Calculated properties

crystal; space group; system; theory; average volume per atom [Å3/atom]; experiment
CuAl₃Sb₂Te₂; P-4m2, no. 115; -; PET-OMAD-S (machine-learned potential); 28.0; -
Rb2BiOF5; I4mm; -; PBEsol; 20.2; -
AuAgIn₄; P4/mmm, no. 123; -; optPBE-vdW; 25.7; -
K₂Li₂PtO₄; C2/m, no. 12; -; PBEsol; 11.9; -
ordered CdS₀.₇₅Se₀.₂₅; I4/mmm, no. 139; uniaxial strain ε = -1% along [100]; HISS; 20.6; -
SrZnIn2Sn; I4mm; -; PBEsol; 25.9; -
BaAgZn₂Ga; Imm2, no. 44; -; r2SCAN; 22.6; -
Hg₂ZnSeTe₂; Imm2, no. 44; uniaxial strain ε = -1.2% along [100]; PBEsol; 30.1; -
Cu₂TaNbO₆; C2/m, no. 12; -; PBEsol; 13.8; -
Sc₂GeSb; R-3m, no. 166; -; OFR2; 22.6; -
TaRuCo; P63/mmc; -; HSE06; 13.4; -
Ba₂AlO₃Cl; P4/nmm, no. 129; -; PBEsol; 16.8; -
Ge (germanium); Pbam, no. 55; -; PBEsol; 23.7; Ge (Fd-3m): volume = 22.63 Å³/atom (298 K, diffraction)
WNi4; I4/m; -; r2SCAN+rVV10; 11.3; volume = 11.67 Å³/atom (diffraction)
RbCaSbI6; P312; -; r2SCAN; 48.7; -
Cu₃SbTe₄; C2/m, no. 12; -; HSE06; 24.0; -
YGaI₄; C2/m, no. 12; -; r2SCAN+rVV10; 39.9; -
Mg2CdZn2Se5; R3m; +1% biaxial strain in the (0001) plane; PET-OMat-S (machine-learned potential); 26.5; -
ZnSiN2; R3m; -0.5% biaxial strain in the (10-10) plane; r2SCAN+D3(BJ); 10.3; -
BaMgO₂; P4/nmm, no. 129; -; HSE06; 15.0; -
YScInN3; P3m1; -; PBEsol; 12.7; -
Nd3PbN; Pm-3m; -; MACE-MPA-0 (machine-learned potential); 25.5; -
BaAg₂Ga; R-3m, no. 166; -; PBEsol; 25.6; -
Hf2Ge; I4/mcm; +3% uniaxial strain along [100]; HSE06; 19.6; -